DFT results

Compound & Space group & Case & Functional & Result & observed \\
\hline
LuCo$_2$SiC & Cmcm, #63 & - & r²SCAN+rVV10 & magnetic moment 0.00 μB/atom & - \\
ZrNi$_2$Be$_3$ & P6/mmm, #191 & - & r2SCAN & E$_f$ -0.45 eV per atom & - \\
RbLiSnO$_2$ & C2/m, #12 & - & r2SCAN & electron effective mass 0.92 m_0 & - \\
K2Zn(CO3)2 & C2/m & - & HSE06 & calculated energy band gap 5.19 eV & - \\
Cs$_2$AuOH & P2$_1$/m, #11 & - & r²SCAN+rVV10 & V/N 28.7 A^3/atom & - \\
LiAsF$_6$ & R-3, #148 & - & r²SCAN+rVV10 & magnetic moment 0.00 μB/atom & - \\
kotulskite (PdTe) & P63/mmc & compare: mixture & PBEsol & V$_0$ (PBEsol) 21.02 A^3/atom; energy of formation ΔE$_f$ (GGA-PBEsol) -0.379 eV per atom & volume 21.17 Å³/atom (diffraction), formation enthalpy -39 kJ/mol (298 K) \\
KLi$_3$P & P-3m1, #164 & - & r2SCAN & frequency of the highest optical mode at q = 0 neglecting LO–TO splitting 476 1/cm; min. optical phonon freq. 35 1/cm; frequency ω for in-phase motion of potassium and its periodic copies 44 1/cm & - \\
rock-salt HfN & - & - & r2SCAN & lowest plasma energy ħω_p over all polarisations 9.33 eV; solar-weighted absorptance of a planar surface 8 %; plasmonic figure of merit −ε′/ε″ at 633 nm 10.89; reflectance R at λ = 633 nm 96 %; luminous transmittance in daylight (10 nm film) 59 % & - \\
CsSbAsF$_7$ & P1, #1 & - & G0W0 with spin-orbit coupling & calculated energy band gap 7.92 eV & - \\
Sc$_2$BiAs & R-3m, #166 & - & r²SCAN+rVV10 & V/N 23.3 A^3/atom & - \\
CdGeO3 & P-31c & - & a calculation of effective masses (r²SCAN on HSE06's structure, without spin-orbit coupling) & energy separation between the VBM and the opposite-spin valence band edge 0.00 eV & - \\
PbGe3Se4 & R3m & - & vdW-DF3-opt2 & E$_f$ -0.30 eV per atom & - \\
Y$_3$Pt$_2$ & R-3, #148 & - & r2SCAN & density 8.97 g/cm³; signed distance to the hull of all other phases (positive above) 11 meV per atom; E$_{coh}$ per atom 5.87 eV per atom; D(E$_F$) 1.13 per eV per atom & - \\
LiSrSb & P63/mmc & - & r²SCAN+rVV10 & E$_f$ -1.13 eV per atom & - \\
LiAuZn$_2$ & Fm-3m, #225 & - & r2SCAN & width of the transparency window above the lowest plasmon 0.00 eV; energy width of the hyperbolic regime 0.00 eV; C* value in CIELAB colour space 24; lightness L* 92; red–green coordinate a* -3; color coordinate b* 24 & - \\